Computed values

## distrontium nitride in R-3m, #166
PBEsol results
calculated band gap: 0.00 eV

## AgI in Cmcm
r2SCAN+rVV10 results
volume: 28.5 Å³ per atom
experiment: AgI (P6mm): volume 34.45 Å³/atom (diffraction)

## Au1 Cu1 Na4 Sb2 in C2/m, #12
r2SCAN+rVV10 results
mean electron effective mass: 0.35 electron masses

## C8 N6 Zn1 in Pmna, #53
r2SCAN+rVV10 results
density: 2.00 g/cm³
energy above competing phases: 439 meV/atom
cohesive energy: 5.76 eV/atom

## Rh1 Sb1 Th1 in F-43m, #216
r2SCAN results
formation energy: -1.18 eV per atom

## scandium carbodiimide in C2/m, #12
r2SCAN+rVV10 results
lowest optical vibration at Γ: 134 cm⁻¹
highest vibration at Γ, with the longitudinal shift: 2278 cm⁻¹

## Au2 Li1 Sb2 Sc1 in P-4m2, #115
r2SCAN+rVV10 results
density: 8.74 g/cm³
energy above competing phases: -52 meV/atom
cohesive energy: 3.87 eV/atom
states at Fermi level: 0.02 per eV per atom

## O2 S1 Se1 Th2 in P4/nmm, #129, temperature: 300
Boltzmann equation in PET-MAD, on a structure that the potential relaxed and DFT didn't results
share of the lattice thermal conductivity that is tunnelling between modes at 300 K by the Boltzmann equation in a learned potential: 2 %
share of the heat-carrying phonons' scattering that is by four-phonon collisions at 300 K by the Boltzmann equation in a learned potential: 3 %
free path beyond which half of the heat is carried at 300 K by the Boltzmann equation in a learned potential: 19.9 nm